MACE-MPA-0 (machine-learned potential) predicts that Sc5In2N7 (I4/mmm) (-2% biaxial strain in the (110) plane) has a cell volume per atom of 11.6 Å³ per atom.
PBE predicts that CrTi6C4Al (P-6m2) (+0.5% biaxial strain in the (0001) plane) has an ε_zz (z normal to the (0001) plane) of -0.234 %.
PBEsol predicts that BaSrTi2O6 (P4/mmm) (-3% uniaxial strain along [001]) has a computed bandgap energy of 1.72 eV. As measured, Ba0.5Sr0.5TiO3 (alloy, Pm-3m) has an optical gap of 3.05 eV (film, spin-coated at 5500 rpm on Si(100), annealed 850 C, reflectance Tauc plot).
RPBE+D4 predicts that zinc-blende AlAs has an average high-frequency dielectric constant of 9.042, a mean long-wavelength refractive index of 3.007 and a n_e − n_o of 0.000. When it is measured, the electronic permittivity is 8.16 (300 K) and the refractive index is 2.95 (at 850 nm).
PBEsol gives Ba2HgTeO6 (Fm-3m) (remark: doubtful) a ν_H of 0.372 and a polycrystalline shear wave velocity of 2.084 km/s.
PET-OMat-S (machine-learned potential) predicts that BaI2 (P-62m) has a cell volume per atom of 43.6 Å³ per atom. As measured, BaI2 (Pnma) has a volume of 42.18 Å³/atom (diffraction).
r2SCAN gives W2SSe3 (P3m1) (-1.5% uniaxial strain along [1-100]) a directional harmonic mean hole mass ⟨1/m_h*⟩⁻¹ of 0.765 m_0.
r2SCAN predicts that CoNiCu2 (Pmm2) (+1.5% uniaxial strain along [001]) has a DOS near E_F (about ±0.2 eV) of 0.681 states/eV per atom, a mean carrier speed at the Fermi energy of 3.659 10⁵ m/s, a spin polarisation in the vicinity of the Fermi level of -49.24 % and a largest atomic spin magnetic moment of 1.971 μ_B.
MACE-MPA-0 (machine-learned potential) gives Ba2SrWO6 (R-3) (+0.5% uniaxial strain along [0001]) a cell volume per atom of 16.6 Å³ per atom.
r²SCAN+rVV10 gives ZrV2SSe5 (P3m1) a DOS near E_F (about ±0.2 eV) of 0.394 states/eV per atom, a spin polarisation in the vicinity of the Fermi level of 69.46 % and a largest atomic spin magnetic moment of 1.364 μ_B.
PET-OMat-S (machine-learned potential) predicts that Sc2CuSiN4 (P-6m2) has a second-order elastic constant C11 of 176.7 GPa, a second-order elastic constant C12 of 189.5 GPa, a second-order elastic constant C13 of 135.1 GPa, a second-order elastic constant C33 of 237.3 GPa and a second-order elastic constant C44 of 51.23 GPa.
rev-vdW-DF2 predicts that K4Ga4SSe7 (P3m1) (at 2 GPa) has a cell parameter a of 3.831 angstrom, a lattice constant c of 34.78 angstrom, a density ρ of 3.831 g/cm³ and a mean nearest-neighbour distance of 2.749 angstrom.
HSE06 gives ordered In0.5Al0.5Bi (P-4m2) a computed bandgap energy of 0.00 eV.
LDA gives a 2D sheet of V3GeSe8 a largest atomic spin magnetic moment of 0.003 μ_B.
PBE gives ordered In0.5Ga0.5As (P3m1) (on the lattice of InGaSb2) (remark: doubtful) a G_Hill of 20.24 GPa, an E_VRH of 41.40 GPa, a second-order elastic constant C11 of 42.18 GPa, a second-order elastic constant C12 of 3.43 GPa, a second-order elastic constant C13 of -2.28 GPa and a second-order elastic constant C33 of 48.00 GPa.
PBEsol gives W2TeO9 (Cmmm) a longest O bond length in the first coordination shell of 1.914 angstrom.
GFN1-xTB (tight binding) predicts that ordered Ta0.5Nb1.5Se3 (Pm) (+1% biaxial strain in the (001) plane) has a cell volume per atom of 18.4 Å³ per atom.
PW91 gives InScSi2O7 (C2) (remark: doubtful: it includes the strain energy of another functional's geometry) a formation energy from the elements of -2.70 eV per atom.
PBEsol predicts that Sr2ZrRuO6 (I4/m) (remark: doubtful: it includes the strain energy of another functional's geometry) has a formation energy from the elements of -2.66 eV per atom.
PET-OMat-S (machine-learned potential) gives InGa2As3 (P3m1) a formation energy from the elements of -0.27 eV per atom.
PBE gives In2GaAlO6 (R3) (+1% uniaxial strain along [0001]) a cell volume per atom of 11.1 Å³ per atom.
r²SCAN+rVV10 gives half-Heusler ScPdSb (+2.25% biaxial strain in the (110) plane) an E_strain of 12.24 meV per atom and a mean in-plane stress σ_∥ (positive = tensile) of 4.062 GPa.
PBEsol predicts that Gd2O2Se (P-3m1) (-0.75% uniaxial strain along [0001]) has a magnetization M of 2.80 μB per atom.
PBE predicts that PbAl2TiO6 (I-42m) has a cell parameter a of 5.323 angstrom, a lattice constant c of 7.375 angstrom, a density ρ of 6.438 g/cm³, a mean nearest-neighbour distance of 1.988 angstrom, a shortest bond length from O to its first coordination sphere of 1.844 angstrom and a longest O bond length in the first coordination shell of 1.998 angstrom.